Computed values

When Au1 Cu1 Fe2 O4 (P6̄m2) (-1.2% isotropic strain within the (0001) plane) is calculated with SCAN+rVV10, the DOS within ~0.2 eV of E_F is 0.351 states/eV per atom, the spin polarisation in the vicinity of the Fermi level is -57.70 %, the maximum spin magnetic moment on a single atom is 4.078 Bohr magnetons, the strain energy is 3.246 meV/atom and the mean in-plane stress σ_∥ (positive = tensile) is -3.123 GPa.
We ran r2SCAN on PX-phase PbTiO₃ (P = 10 GPa) and found that its harmonic average of the effective mass of holes over crystal directions is 0.945 m_0.
When SiO2 (P6222) is calculated with LDA, the V/N is 13.5 A^3/atom. In the lab, SiO2 (P6222) shows a volume of 13.23 Å³/atom (diffraction).
We ran PBEsol on Ag1 Au1 Br5 (C2/m) and found that its formation energy is -0.31 eV/atom.
When Mn1 Mo1 P2 (P6₃/mmc) is calculated with HSE06, the total magnetic moment per atom is 1.24 μB/atom.
When La6 Se8 Y1 (Fm3̄m) is calculated with LDA, the formation energy is -2.02 eV/atom.
We ran vdW-DF2 on As1 Be2 P3 Sn2 (C2) and found that its harmonic average of the effective mass of holes over crystal directions is 0.189 m_0, its VRH shear modulus G is 44.79 GPa, its aggregate Young's modulus Y (VRH) is 107.8 GPa, its isotropic Poisson ratio (VRH) is 0.203 and its polycrystalline longitudinal sound velocity is 5.499 km/s.
We ran PBEsol on As2 Zn1 (P3̄m1) and found that its formation energy is 0.09 eV/atom. When As2 Zn1 (P21/c) is measured, the formation enthalpy is -10 kcal/mol (298 K).